DFT results

formula	space group	case	functional	remark	result
tetragonal BaTeO3	P41, tetragonal	temperature: 300	Boltzmann equation in r²SCAN	-	mean width of the phonons, as a share of their frequency, at 300 K by the Boltzmann equation in r2SCAN 21.98 %
tetragonal MnLa2BaN5	I4/mcm, tetragonal	-	DFT-r2SCAN	-	bulk modulus 119 GPa
pyrite-type GeO2(221)	-	-	DFT-r2SCAN	-	surface energy 1.07 J/m²
trigonal Cu2LaBS4	P3121, trigonal	temperature: 300	DFT-HSE06	-	lattice thermal conductivity in its best direction at 300 K by the Boltzmann equation in HSE06 2.98 W/(m K); mean lattice thermal conductivity with one isotope of each element at 300 K by the Boltzmann equation in HSE06 2.88 W/(m K); share of the heat-carrying phonons' scattering that is by four-phonon collisions at 300 K by the Boltzmann equation in HSE06 5.1 %; free path beyond which half of the heat is carried at 300 K by the Boltzmann equation in HSE06 66.1 nm; lattice thermal conductivity along a at 300 K by the Boltzmann equation in HSE06 2.98 W/(m K); lattice thermal conductivity along b at 300 K by the Boltzmann equation in HSE06 2.98 W/(m K)
trigonal SnCo2Hf2Sb	P321, trigonal	-	DFT-r2SCAN	-	density 11.48 g/cm³; energy above competing phases 157 meV/atom; cohesive energy 5.05 eV/atom; states at Fermi level 0.45 per eV per atom
ScHfCN	P4/mmm	-	DFT-r2SCAN	-	formation energy -1.60 eV per atom
orthorhombic Co5V2Ti3Li3Ge5	Imm2, orthorhombic	-	r²SCAN+rVV10	-	volume 12.5 Å³ per atom
CaCuZn4	P-6m2	-	DFT-PBEsol	-	volume 16.2 Å³ per atom
hexagonal Co4MnY	P-6m2, hexagonal	-	phonons alone in PBEsol, with the spins held in order, at 300 K	-	phonon-limited resistivity at 300 K 40.55 μΩ cm; phonon-limited mean free path of electrons at 300 K 6.5 nm
L12 MnNi3	Pm-3m	-	r²SCAN, Reuss's bound at 300 K	-	Reuss bulk modulus at 300 K by r2SCAN 178.8 GPa
orthorhombic K2N4O3	Pmc21, orthorhombic	-	DFT-HSE06	relaxed again to a volume 9% larger than its try's	strongest Raman line above 50 cm⁻¹ in HSE06 146 cm⁻¹; scattering efficiency of the strongest Raman line above 50 cm⁻¹ in HSE06 198.6 10⁻⁹ per cm and steradian; scattering efficiency of all the Raman lines above 50 cm⁻¹, longitudinal ones aside, in HSE06 619.1 10⁻⁹ per cm and steradian; share of the strongest Raman line in the spectrum's area, in HSE06 32 %; highest vibration at Γ, without the longitudinal shift, in HSE06 2175 cm⁻¹
MoO2Cl2	Cmc21	pH: 7	a Pourbaix diagram (r²SCAN, with tabulated energies of ions and oxides)	-	driving force to decompose in water at pH 7 and 1.23 V 0.55 eV per atom; share of its atoms other than O and H that dissolve or leave as gas at pH 7 and 1.23 V 100 %; volume of the solids with oxygen that it turns into at pH 7 and 1.23 V, over its own 0.0